Compound; Space group; Theory; Average volume per atom [Å³/atom]; expt.
Cr1 Cu2 F9 Tl3; C2/m, #12; r2SCAN+U; 14.6; -
O6 Pu1 Rb1 Sb1; Imma, #74; r2SCAN; 16.7; -
Ca2 Pb1 Se4 Sr1; P2/m, #10; r2SCAN+rVV10; 27.8; -
MgRh2Zn2Ga2; R-3m; r2SCAN; 14.9; -
Au1 Fr1 H3; I4/mmm, #139; r2SCAN; 19.9; -
F6 Fr2 Ga1 Na1; R-3m, #166; r2SCAN; 17.6; -
Ag2CuAl; P4mm; r2SCAN; 15.1; -
In4 Ir1 Mg1; I4/mcm, #140; r2SCAN; 21.7; -
Ag1 Sb1 Se2; R-3m, #166; r2SCAN; 23.9; -
TlHCO2; Pnna; r2SCAN; 15.6; -
LaNi5Si3; Cmcm; r2SCAN; 13.9; -
Cu2 Pd1 Sn4; R-3m, #166; r2SCAN; 20.4; -
CuHgSI; Pna21; r2SCAN+rVV10; 25.8; volume = 26.18 Å³/atom (diffraction)
Ca1 Mg5 Pd6; P2/m, #10; r2SCAN; 16.6; -
La1 N3 W1; P4/mbm, #127; r2SCAN; 12.7; -
Cs2 Cu1 I6 Mn1; I4/mmm, #139; r2SCAN+U+rVV10; 37.7; -
Ir1 Sm3; Pnma, #62; r2SCAN; 28.5; -
Ti2 Zn3; I4/mmm, #139; r2SCAN; 15.0; -
NaGa2PaCl8; P2/m; r2SCAN+rVV10; 30.1; -
I6 Li2 Nb1; R-3, #148; r2SCAN+rVV10; 32.9; -
Rh1 Sr4; Cmce, #64; r2SCAN+rVV10; 43.9; -
Co3 Dy2 Ge5; C2/c, #15; r2SCAN; 16.0; -
La1 Rb2 S4 Sc1; P2/m, #10; r2SCAN+rVV10; 27.2; -
Au1 La4 Pd7; P-1, #2; r2SCAN; 21.7; -